DFT results

Q: What does the Bethe-Salpeter equation (on r2SCAN's bands, from G0W0's gap) give for F2 K1 Nb1 O2 in Cmc2$_1$ (gap: G0W0)?
A: The calculated energy of the lowest optically active exciton (with E$_g$ from G0W0) is 4.08 eV.

Q: What does r2SCAN, averaged at 300 K give for ScCdAsSe in P3m1?
A: The ⟨m$_h$*⟩ is 0.37 m0.

Task: estimate the r2SCAN result for La1 Pd5 in P6/mmm.
Answer: magnetization M 0.00 μ_B/atom

Task: estimate the linear response in PBEsol result for La1 Te1 Y1 in I4/mmm.
Answer: EPC constant λ 0.88

Q: What does PBEsol give for half-Heusler MgCuBi?
A: The phonon-limited electrical resistivity at 300 K in the lowest-resistivity direction is 14.58 uOhm cm, the electrical resistivity anisotropy ratio (max/min) is 1.00, the resistivity due to phonon scattering at 77 K, calculated with Ziman's formula is 2.86 uOhm cm, the phonon-limited temperature coefficient of resistivity α (300 K) is 0.35 % per K, the Drude relaxation time at 300 K is 22.7 fs and the DFT-PBEsol intraband plasma frequency is 3.84 eV.

Task: estimate the r2SCAN result for H2 Li2 Pd1 in I4/mmm.
Answer: ρ(300 K) 10.8 uOhm cm

Q: What does HSE06 give for Ba3 O1 Sn1 in P6$_3$/m?
A: The calculated band gap is 0.73 eV.

Task: estimate the r2SCAN result for Ag2 Cl9 Cs3 Ge2 in Cm.
Answer: volume 30.4 Å³ per atom

In the lab, ZnWO4 (P2/c) shows a volume of 11.03 Å³/atom (diffraction).
Q: What does r2SCAN give for monoclinic ZnWO$_4$?
A: The volume is 10.9 Å³ per atom.

Q: What does r2SCAN+rVV10 give for Bi6O4S5 in I4/mmm?
A: The magnetization M is 0.00 μ_B/atom.

Q: What does r2SCAN give for Ba1 Os1 P2 Ta1 in I-4m2?
A: The volume is 21.0 Å³ per atom.

Q: What does r2SCAN give for Hg2Mo2O7 in P-1?
A: The theoretical density is 7.04 g/cm^3, the formation energy ΔE$_{cp}$ relative to the most competing phases is -7 meV per atom and the E$_{coh}$ is 4.55 eV atom⁻¹.

Task: estimate the r2SCAN result for Be12 Mo1 in I4/mmm.
Answer: root mean square Fermi velocity 6.63 10⁵ m/s and plasma energy ratio max(ħω_p)/min(ħω_p) 1.41

Task: estimate the phonons at Γ and the response to a field (r2SCAN) result for Ga1 N2 P1 in Pc (temperature: 300, bands: hse06, carriers: holes, doping: 19).
Answer: ε$_s$ (AMSET input) 9.5 and polar phonon effective energy ħω_eff 68 meV

Task: estimate the optB86b-vdW result for Au2 Br1 F1 in Cmm2.
Answer: theoretical density 9.39 g/cm^3 and formation energy ΔE$_{cp}$ relative to the most competing phases 125 meV per atom

Task: estimate the vdW-DF3-opt2 result for Au1 H3 Li4 in R-3m.
Answer: theoretical density 4.73 g/cm^3, formation energy ΔE$_{cp}$ relative to the most competing phases 57 meV per atom and density of states at the Fermi level 0.08 per eV per atom

Q: What does r2SCAN+rVV10 give for beta-Li$_2$TiO$_3$?
A: The magnetization M is 0.00 μ_B/atom.

Task: estimate the r2SCAN result for Pt2 Sb1 Sn1 in P-6m2.
Answer: E$_f$ -0.53 eV atom⁻¹

Task: estimate the optB86b-vdW result for ordered Mg$_{0.5}$Hg$_{0.5}$Br$_2$ in R-3m.
Answer: magnetization M 0.00 μ_B/atom

As measured, Te1 Zn1 (F-43m) has an electronic permittivity of 7.28.
Q: What does r2SCAN give for Te1 Zn1 in P6$_4$22?
A: The high-frequency dielectric constant is 10.86.

Q: What does PBEsol give for B20 AuBe?
A: The intrinsic coherence length ξ$_0$ is 167 nm, the λ × mean-squared phonon energy is 610 meV², the superconducting gap variation over the Fermi surface is 41 %, the London penetration depth λ$_L$ in the clean limit is 50 nm and the electron-phonon-coupling-weighted log-average phonon energy is 21.7 meV.

Q: What does r2SCAN give for Ca3 Ga8 La1 in P6/mmm?
A: The volume is 23.2 Å³ per atom.

Task: estimate the r2SCAN result for Y6Se5 in C2/m.
Answer: photon-energy span of the hyperbolic band 0.00 eV, chroma in the L*a*b* color space 21, L* colour parameter 80, a* (CIE 1976 L*a*b*) 2, CIE b* 21 and smallest eigenvalue of the plasma frequency tensor 2.53 eV

Task: estimate the PBE0 result for Cs2LuF5 in Amm2.
Answer: E$_f$ -3.52 eV atom⁻¹